Calculated properties

Ti3Tc2Sn (space group P-3m1, #164) / PBEsol / net spin moment: 0.00 μB per atom
hexagonal Fe3Sn / r2SCAN / net spin moment: 2.00 μB per atom; vs experiment: saturation moment per atom 1.7 μB (single crystal, 2 K, SQUID magnetometry)
trirutile Ta2VO6 / r²SCAN+rVV10 / net spin moment: 0.00 μB per atom
MgBeSi2N4 (space group I-4, #82) / r2SCAN / net spin moment: 0.00 μB per atom
Fe7Ni5 (space group P4/mmm, #123) / r2SCAN / net spin moment: 1.92 μB per atom
Mn3FeAl4 (space group I4/mmm, #139) / r2SCAN (remark: the magnetic order is undecided) / net spin moment: 0.00 μB per atom
TiAsTe (space group Immm) / revTPSS / net spin moment: 0.00 μB per atom
ordered CuIn0.5Al0.5Se0.5S1.5 (space group P1, #1) / r2SCAN / net spin moment: 0.00 μB per atom
InGaSeS2 (space group Cmc2_1, #36) / r²SCAN+rVV10 / net spin moment: 0.00 μB per atom
TaMoO5 (space group C2/c, #15) / r²SCAN+U (remark: the magnetic order is undecided) / net spin moment: 0.14 μB per atom
D019 Fe3Ge (space group P63/mmc) / r2SCAN / net spin moment: 1.91 μB per atom; vs experiment: saturation moment per atom 1.65 μB (hexagonal D0_19 (ε), 0 K)
ordered AgGa0.5Al0.5O2 (space group P-3m1, #164) / r2SCAN / net spin moment: 0.00 μB per atom
Hf2TiC2 (space group C2/m, #12) / r2SCAN / net spin moment: 0.00 μB per atom
ZrTaN3 (space group Pnma, #62) / r2SCAN / net spin moment: 0.00 μB per atom
ZrVFe (space group Amm2) / r2SCAN / net spin moment: 0.24 μB per atom
ScZr9Al2 (space group P4/mmm, #123) / r2SCAN / net spin moment: 0.00 μB per atom
NaBa2Al2H11 (space group I4/mmm, #139) / r2SCAN / net spin moment: 0.00 μB per atom
Ba2MgF6 (space group I4/mmm, #139) / r2SCAN / net spin moment: 0.00 μB per atom
LaNiCl (space group R-3m, #166) / r²SCAN+rVV10 / net spin moment: 0.00 μB per atom
AlIr2O6 (space group P4_2/mnm, #136) / r2SCAN / net spin moment: 0.00 μB per atom
Na3ScBr6 (space group P-31c) / r2SCAN / net spin moment: 0.00 μB per atom
fergusonite GdNbO4 / r2SCAN / net spin moment: 0.00 μB per atom
CoGe2 (space group I4/mcm, #140) / r2SCAN (remark: the magnetic order is undecided) / net spin moment: 0.00 μB per atom
Th3MgC (space group Pm-3m, #221) / r2SCAN / net spin moment: 0.00 μB per atom